Computed values

We ran DFT (PBEsol) on Pb2SeTe (space group Imma, no. 74) and found that its cell volume per atom is 30.7 Å³/atom.

When Ba3Al3SiGe2 (space group R32) (+4.5% biaxial strain in the (0001) plane, other dimensions held) is calculated with DFT (PBE) (remark: doubtful), the energy difference ΔE with respect to the unstrained lattice is 39.86 meV per atom.

We ran DFT (PBE) on TiV2NbO8 (space group Pmmm) and found that its ΔE_f is -2.58 eV per atom.

We ran mBJ on chalcopyrite MgSiP2 (space group I-42d) and found that its reciprocal of the direction-averaged inverse hole effective mass is 0.432 m₀.

When Zr2HfO6 (space group Immm, no. 71) is calculated with RPBE, the CBM effective mass is 0.86 m₀.

When Mn2SSe (space group R-3m, no. 166) (ε_biax = +4.5% in the (0001) plane, all other strains zero) is calculated with DFT (PBEsol), the average nearest-neighbor distance is 2.622 Å, the min. Mn–1NN distance is 2.588 Å and the longest Mn–neighbour distance in the first coordination sphere is 2.724 Å.

We ran r2SCAN meta-GGA on WNb2O6 (space group P4_2/mnm, no. 136) and found that its cell volume per atom is 11.6 Å³/atom.

When PtKRbI6 (space group F-43m, no. 216) is calculated with DFT (PBEsol), the ΔE_f is -0.97 eV per atom.

When Hg3K2Ge2Se8 (space group C2, no. 5) is calculated with PBE+D3(BJ), the cell volume per atom is 29.2 Å³/atom. Experiment gives Hg3K2Ge2Se8 (Aea2) a volume of 28.50 Å³/atom (diffraction).

We ran r2SCAN meta-GGA on InMn2NaTe4 (space group I-42m, no. 121) (+1.5% strain applied along the [110] axis) and found that its net spin moment is 0.00 μB per atom.

When Ta2VN3 (space group P-6) is calculated with MACE-MPA-0 (machine-learned potential) (remark: without LO-TO splitting), the highest phonon wavenumber at q = 0 (without LO–TO splitting) is 479 cm^-1.

We ran DFT-LDA on Ge5Sn (space group P3m1, no. 156) (remark: doubtful: it includes the strain energy of another functional's geometry) and found that its ΔE_f is 0.04 eV per atom.